Simulation summary

MnGe in P6/mmm, in the MnSn lattice by r2SCAN+rVV10 → net moment 1.7 μB per atom [expt.: unstrained MnGe (cubic B20 (FeSi type), P213): saturation moment per atom 1 μB (ceramic, high-field magnetisation)]
Pb₂Fe₂OS₂F₂ in I4/mmm, (001)-plane biaxial strain: -3% by DFT-LDA → net moment 0.8 μB per atom
ScSbNi2O6 in R3, -1.5% biaxial strain in the (11-20) plane by r2SCAN meta-GGA (remark: not the ground state) → net moment 0.4 μB per atom
L12 VPt₃, +2% strain along [111], no Poisson relaxation by HSE06 hybrid DFT (remark: doubtful) → net moment 0.3 μB per atom [expt.: unstrained VPt3 (Pm-3m): saturation moment per atom 0.025 μB (4.2 K, high-field magnetization to 150 kOe)]